| compound | space group | case | experiment | method | remark | result |
|---|---|---|---|---|---|---|
| manganous bromide | P-3m1 | - | ordered moment = 5 μB (trigonal, for Mn, 1.35 K) | DFT-HSE06 | - | Mn spin moment 4.57 Bohr magnetons |
| Mn2ZnAs2 | P-3m1 | - | - | r2SCANh | - | Mn spin moment 4.17 Bohr magnetons |
| Cu2MnAl Heusler alloy | Fm-3m | - | ordered moment = 4 μB (Heusler, for Mn) | MS2 | - | Mn spin moment 3.54 Bohr magnetons |
| Heusler Mn2VAl | - | - | ordered moment = 1.5 μB (for Mn, give or take 0.3, by neutron diffraction), ordered moment = 0.9 μB (for V, by neutron diffraction) | BEEF-vdW | - | Mn spin moment 1.48 Bohr magnetons; V spin moment 0.87 Bohr magnetons |
| Ru2MnGe | Fm-3m | - | ordered moment = 3.8 μB (for Mn, neutron diffraction) | PBE+D3 | - | Mn spin moment 2.96 Bohr magnetons |
| alpha-manganous sulfide | Fm-3m | - | ordered moment = 5 μB (α, for Mn, 4.2 K) | revPBE+D3 | D3 may have made this false | Mn spin moment 4.00 Bohr magnetons |
| manganese germanium phosphide | I-42d | - | - | vdW-DF2 | - | Mn spin moment 3.56 Bohr magnetons |
| K2Mn(SO4)2·2H2O | P-1 | - | - | BEEF-vdW | - | Mn spin moment 4.27 Bohr magnetons |
| cubic Cs2KMnF6 | - | - | - | BLYP | - | Mn spin moment 3.18 Bohr magnetons |
| pyrite-type manganese ditelluride | - | - | ordered moment = 5 μB (pyrite, for Mn) | rVV10 | - | Mn spin moment 3.42 Bohr magnetons |
| hexagonal Mn3Ge | P63/mmc | - | ordered moment = 2 μB (hexagonal, for Mn, neutron diffraction) | r2SCAN+rVV10 | - | Mn spin moment 3.60 Bohr magnetons |
| Na2MnGe2Se6 | I4/mcm | on the r2SCAN+rVV10 structure | - | PBEsol with its own U and V | - | Mn spin moment 4.43 Bohr magnetons |
| rutile MnF2 | P42/mnm | - | ordered moment = 5 μB (rutile, for Mn) | revPBE | - | Mn spin moment 4.22 Bohr magnetons |
| h-lutetium manganite | P6_3cm | - | ordered moment = 3.7 μB (hexagonal YMnO3 type, for Mn, neutron diffraction) | optB86b-vdW | - | Mn spin moment 3.04 Bohr magnetons |
| Pd2MnSn | Fm-3m | - | ordered moment = 4.23 μB (for Mn, magnetic and neutron diffraction study) | PBE+D3 | - | Mn spin moment 3.89 Bohr magnetons |
| Heusler-type trimanganese silicide | - | - | ordered moment = 0.19 μB (single crystal, for Mn, single-crystal neutron diffraction) | BEEF-vdW | - | Mn spin moment 2.62 Bohr magnetons |